DFT results

1T-Gd₂CCl₂ (P3̄m1, no. 164); r2SCAN+rVV10; volume 22.4 Å³/atom [observed: volume = 23.20 Å³/atom (diffraction)]
tetragonal CrNi₉Ge₂ (chromium nickel germanide) (P4/mmm, no. 123); DFT (r2SCAN); volume 11.0 Å³/atom
monoclinic MgHf₅N₅ (magnesium hafnium nitride) (C2/m, no. 12); DFT (r2SCAN); volume 12.4 Å³/atom
tetragonal CdZnGe₂P₄ (I4̄, no. 82); r2SCAN+rVV10; volume 20.9 Å³/atom
orthorhombic SmAlO₃; DFT (r2SCAN); volume 10.4 Å³/atom [observed: volume = 10.46 Å³/atom (diffraction)]
monoclinic Sc₄Se₅S (C2/m, no. 12); DFT (r2SCAN); volume 23.8 Å³/atom
triclinic InSe₃ (indium selenide) (P1, no. 1); DFT (r2SCAN); volume 30.5 Å³/atom
monoclinic TbMg₄O(BO₃)₃ (Cm, no. 8); DFT (r2SCAN); volume 10.1 Å³/atom
NiAs-type FeSb (P6₃/mmc, no. 194); DFT (r2SCAN); volume 18.6 Å³/atom
tetragonal BaPr₂PdO₅ (barium praseodymium palladium oxide) (P4/mbm, no. 127); DFT (r2SCAN); volume 15.3 Å³/atom [observed: volume = 15.03 Å³/atom (diffraction)]
monoclinic Sc₈MgC₅ (scandium magnesium carbide) (C2/m, no. 12); DFT (r2SCAN); volume 16.8 Å³/atom
tetragonal Cu₁₆Cd₇FeO₃₂ (copper cadmium iron oxide) (I4̄, no. 82); r2SCAN+U; volume 10.5 Å³/atom
trigonal HeLa₁₆ (P3m1, no. 156), ISPIN = 1; DFT (r2SCAN); volume 35.7 Å³/atom
orthorhombic CsPrZnSe₃ (cesium praseodymium zinc selenide) (Cmcm, no. 63); r2SCAN+rVV10; volume 31.6 Å³/atom
orthorhombic intermetallic TcAl (Cmmm, no. 65), ISPIN = 1; DFT (r2SCAN); volume 14.2 Å³/atom
triclinic NbS₃; r2SCAN+D4; volume 19.4 Å³/atom